Simulation summary

Compound  Space group  Case  Functional  Remark  Result  experimental value
orthorhombic TaNb2W3  Amm2, #38  -  HSE  -  softest optical mode frequency at q = 0 (negative if unstable) 149.1 cm-1  -
Ca6HfS8  Fm-3m  -  GGA-PBEsol  -  K0 55 GPa  -
rhombohedral InGaAs2  R-3m, #166  -  r²SCAN  -  density 5.331 g/cm^3; nearest-neighbor distance averaged over all atoms 2.509 Å; lattice parameter a 4.163 Å; c 41.63 Å; average As nearest-neighbor distance 2.440 Å  -
In5PAs2Sb2  Imm2  -  BLYP  -  computed band gap 0.00 eV  -
gamma-TeO2  P212121  -3.6% uniaxial strain along [100]  r2SCAN+rVV10  -  E_strain 4.074 meV atom⁻¹; uniaxial stress σ (positive in tension) -2.407 GPa  -
orthorhombic LaMgZn2  Amm2, #38  -  HSE  -  computed band gap 0.00 eV  LaMgZn2 (phase not stated): band gap 0 eV (a metal, no gap)
tetragonal InPO4  I-4, #82  -  N12  -  electron effective mass 0.70 m_e  -
orthorhombic Ti3CoIr2Al6  Cmmm, #65  -  r²SCAN  -  lattice parameter a 4.072 Å; unit cell dimension b 12.21 Å; c 6.993 Å; density 7.152 g/cm^3; nearest-neighbor distance averaged over all atoms 2.590 Å; minimum distance from Ir to its nearest neighbors 2.517 Å  -
trigonal Li3LuAs2  P-3m1, #164  -  optB88-vdW  -  formation energy -1.04 eV/atom  -
In4PAs3  P-4m2  -  LDA  -  formation energy -0.20 eV/atom  -
monoclinic SrCaI4  P2/m, #10  +1% (100) biaxial strain  HISS+SOC  -  computed smallest valence-to-conduction band gap at the same k-point 4.795 eV  -
cubic Rb2AsAgCl6  Fm-3m, #225  at the lattice parameters of Rb2ScAgCl6  CHGNet 0.3.0 (machine-learned potential)  -  softest optical mode frequency at q = 0 (negative if unstable) 15.60 cm-1  -
rhombohedral Pb2Sn2SeTe3  R-3m, #166  -  LDA  -  atomic volume 30.0 Å^3/atom  -
Sr2CaAl  P4mm  -  r²SCAN  -  atomic volume 40.0 Å^3/atom  -
tetragonal YGe2  I4/mmm, #139  -  LDA  -  atomic volume 21.6 Å^3/atom  -
tetragonal Hf2Sn2SeS  P4mm, #99  -  PET-OMAD-S (machine-learned potential)  -  formation energy -0.79 eV/atom  -
monoclinic CsAlTe2  C2, #5  -  PET-OMAD-S (machine-learned potential)  doubtful  atomic volume 43.9 Å^3/atom  -
cubic YIr4In  F-43m, #216  -  HSE  without LO-TO splitting  highest-frequency Γ mode without LO–TO splitting 241 cm-1  -
monoclinic KZrAsO5  C2/c, #15  -  r²SCAN  doubtful  hole eff. mass (directional harmonic avg.) 0.787 m_e  -
orthorhombic FrK3I4  Cmmm, #65  -  HSE06+BSE  -  589 nm refractive index with excitonic contributions included 1.938  -
monoclinic NiCuAg3  Cm, #8  -  GGA-PBEsol  -  density of states N(E) averaged over approximately EF ± 0.2 eV 0.436 states/eV per atom  -
monoclinic Pb3O4  P21/c, #14  at the lattice parameters of Sn3O4  HSE  -  computed band gap 2.77 eV  unstrained Pb3O4 (red lead, P42/mbc): band gap 2.25 eV
thiogallate-type CdAl2Se4  -  -  GW (G0W0@r2SCAN)  -  computed band gap 3.59 eV  band gap 3.07 eV (single crystal, 85 K, transmittance and reflectance)
orthorhombic Cr5Cu  Cmmm, #65  -  r2SCAN+rVV10  doubtful: the reference from which the result counts may be unsound  formation energy 0.42 eV/atom  -
orthorhombic TaSi  Pnma, #62  under uniaxial strain of +1% in the [001] direction, other dimensions fixed  GGA-PBEsol  -  softest optical mode frequency at q = 0 (negative if unstable) 95.03 cm-1  -
SrCaBi2O6  R3  -  r²SCAN  -  lattice parameter a 6.027 Å; c 14.54 Å; density 6.987 g/cm^3; nearest-neighbor distance averaged over all atoms 2.185 Å; minimum distance from Sr to its nearest neighbors 2.495 Å; largest Sr–ligand distance in the first coordination shell 2.737 Å  -
tetragonal MgIn2ZrN4  I-42m, #121  -  r2SCAN+D3(BJ)-ATM  -  computed smallest valence-to-conduction band gap at the same k-point 2.330 eV  -
tetragonal CoNiAl2  P4/mmm, #123  -  PET-OMat-S (machine-learned potential)  -  softest optical mode frequency at q = 0 (negative if unstable) 179.2 cm-1  -
triclinic Bi3SbS4Br4  P1, #1  -  r2SCAN+D3(BJ)  -  formation energy -0.73 eV/atom  -
triclinic Ga2TeSH2  P1, #1  -  HSE06+D3(BJ)  -  computed band gap 2.24 eV  -
tetragonal GaAl3P2Sb2  P-4m2, #115  -  RS-DDH  -  computed band gap 1.37 eV  -
triclinic InFeF6  P-1, #2  ε_[11-20] = -1.5%, uniaxial  r2SCAN+rVV10  -  atomic volume 12.8 Å^3/atom  -